Computed values

- AlB2-type chromium diboride: rVV10 G_iso 187 GPa, polycrystalline Young's modulus E 453 GPa, ν_iso 0.208, second-order elastic constant C11 601 GPa, second-order elastic constant C12 139 GPa, second-order elastic constant C13 113 GPa [expt.: shear modulus = 175 GPa (single crystal, 300 K, rectangular parallelepiped resonance), Young's modulus = 540 GPa, Poisson's ratio = 0.207 (300 K, Hill average of measured elastic constants), C11 = 583.7 GPa (single crystal, 300 K, rectangular parallelepiped resonance), C12 = 117.3 GPa (single crystal, 300 K, rectangular parallelepiped resonance), C13 = 119.7 GPa (single crystal, 300 K, rectangular parallelepiped resonance)]
- orthorhombic KV4O10 (Cmcm, no. 63): revPBE+D3 (remark: in its own antiferromagnetic order) magnetization M 0.0 μ_B/atom
- orthorhombic LaAu (Pnma, no. 62): r²SCAN+rVV10 E_f -0.9 eV atom⁻¹
- orthorhombic molybdic anhydride: r²SCAN+rVV10 cohesive energy per atom 5.71 eV atom⁻¹ [expt.: cohesive energy = 2136 kJ/mol (orthorhombic, atomization energy at 0 K)]
- rock-salt rubidium bromide (Fm-3m, no. 225), lattice parameters and atomic positions from r2SCAN+rVV10: r²SCAN+rVV10 with independent particles and HSE06's gap high-frequency dielectric constant ε_∞ 2.56 [expt.: electronic permittivity = 2.33 (rock-salt, square of optical refractive index)]
- orthorhombic silver pyrovanadate (Pbca, no. 61): PBE0 (remark: it relaxed far from the starting structure) length of lattice vector a 10.850 Å, cell parameter along the b axis 15.348 Å, cell parameter along the c axis 19.715 Å
- γ-indium(II) selenide (R3m, no. 160): revPBE+D3 E_f -0.5 eV atom⁻¹ [expt.: formation enthalpy = -118 kJ/mol, or -0.611 eV per atom (at 298 K)]
- K2CrO4 (Pnma): RPBE (remark: it relaxed far from the starting structure) volume 20 Å^3/atom [expt.: volume = 16.84 Å³/atom (diffraction)]
- marcasite iron ditelluride: GGA-PBEsol Fe spin moment 0.00 μ_B
- corundum-type divanadium trioxide: HSE length of lattice vector a 5.014 Å, cell parameter along the c axis 13.861 Å [expt.: a = 4.952, c = 14.003 Å (corundum, single crystal, metallic phase)]
- dioptase (CuSiO3·H2O): r²SCAN0 magnetization M 0.1 μ_B/atom
- RbCaF3 (Pm-3m): PBE0 K_0 51 GPa [expt.: bulk modulus = 50 GPa (295 K, high-pressure neutron powder diffraction)]